Calculated properties

| crystal | symmetry | system | theory | result | measured |
|---|---|---|---|---|---|
| Ti4Sb2O11 | C2/c, monoclinic | - | r2SCAN meta-GGA | formation energy -2.74 eV/atom | - |
| CaMo16O44 | R-3, rhombohedral | - | r2SCAN meta-GGA | formation energy -2.17 eV/atom | - |
| MgSnAsP | I212121 | - | DD-RSH-CAM | computed Eg (DD-RSH-CAM) 2.05 eV | - |
| Bi4Te3S3 | Cm | - | optB86b-vdW | calculated density 7.18 g/cc; E_compound − E_competing phases 11 meV/atom | - |
| α-Al2O3 | R-3c, rhombohedral | - | G0W0 from r²SCAN, before the exciton | computed Eg (G0W0, no excitonic correction) 9.64 eV | - |
| BaY2NiO5 | Immm, orthorhombic | - | r2SCAN meta-GGA | formation energy -3.06 eV/atom | - |
| AuPO4 | C2/c, monoclinic | - | HSE06 hybrid DFT | computed energy band gap 3.54 eV | - |
| Zr10In3Sb3 | Fmm2 | - | r2SCAN meta-GGA | rigidity modulus 56 GPa; modulus of elasticity in tension 144 GPa | - |
| CdAu2GeTe2Se2 | C2 | - | r²SCAN+rVV10 | calculated density 7.45 g/cc; E_compound − E_competing phases 124 meV/atom; E_coh 3.06 eV/atom | - |
| Ba5Yb8Zn4O21 | I4/m | - | HSE06 hybrid DFT | computed energy band gap 4.22 eV | - |
| InSb2Te4 | R-3m, rhombohedral | compare: mixture | DFT-LDA | volume in the local-density approximation 29.86 A^3/atom; formation energy in the local density approximation -0.153 eV/atom | - |
| Cu2ZnGeTe4 | I-4 | interstitial Pd | the study of a defect (r²SCAN, against HSE06's band edges) | defect formation energy at mid-gap under the most favorable growth conditions 1.54 eV; midgap interstitial formation energy E_form relative to the elemental phase 0.67 eV | - |
| AgGaSe2 | P-4m2, tetragonal | - | HSE06+D3 | computed minimum direct band gap 1.03 eV; computed band gap with SOC 0.93 eV; calculated density 5.83 g/cc; E_compound − E_competing phases 33 meV/atom | AgGaSe2 (I-42d): band gap 1.79 eV (single crystal, 80 K, optical absorption edge), band gap 1.83 eV (direct), density 5.71 g/cm³ (single crystal) |
| Ba3Sm2WO9 | P-3m1, trigonal | - | r2SCAN meta-GGA | formation energy -3.17 eV/atom | - |
| Ru2VIn(1 1 0) surface | P4/mmm, tetragonal | - | r2SCAN meta-GGA | workfunction 4.71 eV | - |
| Y7BiV8O32 | I-4, tetragonal | - | r²SCANh | magnetic moment per atom 0.00 μB per atom | - |